{"formula": "Ag₂MgHgAs₂S₆", "sg": "P1, no. 1", "case": "-0.75% uniaxial strain along [100]", "xc": "PBEsol", "mean atomic volume [A^3/atom]": 21}
{"formula": "CaMgOS", "sg": "R3m, no. 160", "xc": "PBEsol", "remark": "doubtful: the cell's symmetry or starting geometry may have kept it from a lower structure", "mean atomic volume [A^3/atom]": 15}
{"formula": "FeCo2Ni", "sg": "R-3m", "xc": "PBE", "mean atomic volume [A^3/atom]": 11}
{"formula": "CoCu₂Al", "sg": "P3m1, no. 156", "case": "at 10 GPa", "xc": "PBEsol", "mean atomic volume [A^3/atom]": 11}
{"formula": "In₄PSb₃", "sg": "P3m1, no. 156", "xc": "PET-OMat-S (machine-learned potential)", "mean atomic volume [A^3/atom]": 34}
{"formula": "WO3", "sg": "Pm-3m", "case": "-1% uniaxial strain along [110]", "xc": "PBE", "mean atomic volume [A^3/atom]": 14, "measured": "unstrained WO3 (P21/c): volume = 13.24 Å³/atom (diffraction)"}
{"formula": "WMo₆C₇", "sg": "P6̄m2, no. 187", "xc": "revTPSS", "mean atomic volume [A^3/atom]": 10}
{"formula": "HfTi₂VO₈", "sg": "Cmmm, no. 65", "xc": "LDA", "mean atomic volume [A^3/atom]": 10}
{"formula": "vacancy-ordered double perovskite Cs2SnCl6", "sg": "Fm-3m", "case": "-2% biaxial strain in the (001) plane", "xc": "PBE", "mean atomic volume [A^3/atom]": 34, "measured": "unstrained Cs2SnCl6 (Fm-3m): volume = 30.97 Å³/atom (diffraction)"}
{"formula": "rutile TiO2", "sg": "P42/mnm", "xc": "LDA", "mean atomic volume [A^3/atom]": 10, "measured": "volume = 10.40 Å³/atom (diffraction)"}
{"formula": "Au2InGaO4", "sg": "C2/m", "case": "-3% uniaxial strain along [001]", "xc": "r²SCAN", "mean atomic volume [A^3/atom]": 13}
{"formula": "Cs₂AuSbCl₆", "sg": "P4/mmm, no. 123", "xc": "PBEsol", "mean atomic volume [A^3/atom]": 30}
{"formula": "tetragonal SZO", "sg": "I4/mcm, no. 140", "xc": "r²SCAN", "mean atomic volume [A^3/atom]": 14, "measured": "SrZrO3 (Pnma): volume = 13.79 Å³/atom (diffraction)"}
{"formula": "fluorite-type CoSi2", "sg": "Fm-3m", "xc": "PBE", "mean atomic volume [A^3/atom]": 13, "measured": "volume = 12.87 Å³/atom (diffraction)"}
{"formula": "KNaH2S2", "sg": "Pm", "xc": "r²SCAN", "mean atomic volume [A^3/atom]": 20}
{"formula": "SSnO₄", "sg": "Cmmm, no. 65", "xc": "PBEsol", "mean atomic volume [A^3/atom]": 11, "measured": "SSnO4 (Pnma): volume = 13.87 Å³/atom (diffraction)"}
{"formula": "In2CN", "sg": "R-3m", "xc": "r²SCAN", "mean atomic volume [A^3/atom]": 13}
{"formula": "MgCuO₂", "sg": "P3m1, no. 156", "xc": "PBEsol", "mean atomic volume [A^3/atom]": 12}
{"formula": "MoVS4", "sg": "P-6m2", "case": "+3% biaxial strain in the (0001) plane", "xc": "rev-vdW-DF2", "mean atomic volume [A^3/atom]": 18}
{"formula": "Ti4AlN3", "sg": "P63/mmc", "case": "-0.8% biaxial strain in the (0001) plane", "xc": "GFN1-xTB (tight binding)", "mean atomic volume [A^3/atom]": 10, "measured": "unstrained Ti4AlN3 (P63/mmc): volume = 11.33 Å³/atom (diffraction)"}
{"formula": "Ta₂WCrP₄", "sg": "P3m1, no. 156", "xc": "PBEsol", "mean atomic volume [A^3/atom]": 14}
{"formula": "AgAu₃O₂", "sg": "R3̄m, no. 166", "xc": "TPSS", "mean atomic volume [A^3/atom]": 18}
{"formula": "B2 CoGa", "case": "+1% biaxial strain in the (110) plane", "xc": "SevenNet-0 (machine-learned potential)", "mean atomic volume [A^3/atom]": 12, "measured": "unstrained CoGa (Pm-3m): volume = 11.98 Å³/atom (diffraction)"}
{"formula": "ZrCd2", "sg": "I4/mmm", "case": "+3% biaxial strain in the (001) plane", "xc": "PBE", "mean atomic volume [A^3/atom]": 22}